crystal & symmetry & functional & remark & result & measured \\
\hline
Os₂Sc & P6₃/mmc, #194 & rev-vdW-DF2 & - & E_f -0.38 eV/atom & - \\
Ga₃SmK₃B₁₂S₁₂I & P6₃22, #182 & B3LYP & - & unit-cell parameter a 13.077 Å; c lattice constant 9.490 Å & a = 12.921, c = 9.318 Å (293 K, diffraction) \\
Tl₂O & R3̄m, #166 & B3LYP & it relaxed far from the starting structure & unit-cell parameter a 3.652 Å; c lattice constant 72.435 Å & a = 3.516, c = 37.84 Å (diffraction) \\
tetragonal Zn₃P₂ & - & PET-OMATPES (a learned potential that was trained on r²SCAN), at its own relaxed structure and not DFT's & - & V/N 18.3 Å^3/atom & volume = 18.59 Å³/atom (diffraction) \\
D023 Al₃Zr & - & vdW-DF2 & - & E_f -0.47 eV/atom & formation enthalpy = -206.4 kJ/mol (D023 tetragonal (tI16), 298 K, solution calorimetry in liquid Al) \\
AlN & F-43m & OFR2 & without LO-TO splitting & highest phonon wavenumber at q = 0 (without LO–TO splitting) 654 cm⁻¹ & AlN (F-43m): highest zone-centre phonon = 646 cm⁻¹ (film, infrared spectroscopic ellipsometry) \\
cubic spinel Ge₃N₄ & - & r²SCAN0 & - & second-order elastic constant C33 453 GPa; second-order elastic constant C44 266 GPa; second-order elastic constant C66 266 GPa & - \\
skutterudite CoAs3 & Im-3 & LAK & - & second-order elastic constant C33 235 GPa; second-order elastic constant C44 86.8 GPa; second-order elastic constant C66 86.8 GPa & - \\